First-principles data

[PET-OMat-S (machine-learned potential)] zirconium ruthenium silicide ZrRuSi2 (Pmn2_1): VRH shear modulus G = 58.08 GPa, isotropic Young's modulus in the Voigt–Reuss–Hill (VRH) scheme = 156.4 GPa, VRH Poisson's ratio = 0.347, isotropic aggregate VP = 6.064 km s⁻¹, transverse sound velocity vt of the polycrystalline aggregate = 2.938 km s⁻¹, θD from the mean sound velocity = 395.7 K
[HSE06] Cd3HgZnS5 (Cm): calculated energy gap = 1.84 eV
[r2SCAN+rVV10] Al2GaInAsSb3 (Pm), +2% uniaxial deformation along [010], cell otherwise fixed: calculated Eg (direct) = 0.391 eV
[SevenNet-l3i5 (machine-learned potential)] BAl3P2As2 (Pmm2): lowest zone-center optical phonon frequency (negative if imaginary) = 91.47 cm^-1
[r2SCAN] MoPt2-type Pt2V (Immm), (100) plane strained biaxially by +2.4%: volume = 14.9 Å³/atom [measured: unstrained Pt2V (Immm): volume 14.39 Å³/atom (diffraction)]
[PBE] cerium gold silicide CeAu4Si2 (Cmmm) (remark: doubtful): density of states within about 0.2 eV of the Fermi energy = 1.241 states/eV per atom, spin polarisation near the Fermi level = 67.20 %
[MACE-MPA-0+D3(BJ) (machine-learned potential)] Cu2GaAlO4 (P-3m1), -3% biaxial strain in the (0001) plane: volume = 10.1 Å³/atom
[rev-vdW-DF2] TaMoSe4 (P-6m2): incompressibility = 47 GPa